Simulation summary

Calculations on orthorhombic Zn7S3Se4 (Imm2) (+1% (001) biaxial strain) with MACE-MPA-0+D3(BJ) (machine-learned potential) yield an E_strain of 0.918 meV per atom and an average in-plane normal stress (+ tensile, − compressive) of 0.680 GPa.

With r2SCAN, we obtain for rhombohedral RbLaS2 (R-3m) a V/N of 31 Å³/atom. In experiments on it, the volume is 30.54 Å³/atom (293 K, diffraction).